Calculated properties

Pb4SSe3 (P-1); PBEsol0; calculated largest E_g near the Fermi energy 1.263 eV; calculated HOMO-LUMO energy gap ΔE_HL 1.263 eV
InAl4PAs4 (Imm2); MN15; calculated largest E_g near the Fermi energy 3.319 eV; calculated HOMO-LUMO energy gap ΔE_HL 3.319 eV
bismuth orthotantalate (Pnc2, orthorhombic); HISS; calculated largest E_g near the Fermi energy 5.122 eV; calculated HOMO-LUMO energy gap ΔE_HL 5.122 eV; vs observed: BiTaO4 (P-1): band gap 2.77 eV (powder, UV-visible diffuse reflectance)
As2 Ga7 P2 Sb3 (Cm, monoclinic); GW (G₀W₀@r2SCAN); calculated largest E_g near the Fermi energy 0.767 eV; calculated HOMO-LUMO energy gap ΔE_HL 0.767 eV